Calculated properties

compound & space group & method & remark & energy of formation [eV per atom] & measured \\
\hline
YFeCrSi2 & I-4m2 & DFT-LDA & doubtful: it includes the strain energy of another functional's geometry & -0.6 & - \\
Ag$_2$AlGaS$_2$Te$_2$ & C2 & HSE & - & -0.6 & - \\
Cs2AgF5 & P4/mmm & DFT-LDA & doubtful: it includes the strain energy of another functional's geometry & -2.1 & - \\
D019 MoCo$_3$ & - & MACE-MPA-0 (machine-learned potential) & - & 0.0 & formation enthalpy -21.2 kJ/mol (298 K, solid-electrolyte emf data) \\
RuRh$_2$Co & R$\bar{3}$m & MACE-MPA-0 (machine-learned potential) & - & 0.1 & - \\
LaAuAl3Ga3 & P4mm & LAK & doubtful: it includes the strain energy of another functional's geometry & -0.4 & - \\
Sr$_4$Ca$_3$ & I4/mmm & GGA-PBEsol & - & 0.0 & - \\
TiCo$_2$Ni$_3$Al$_4$ & P4mm & TPSS & - & -0.6 & - \\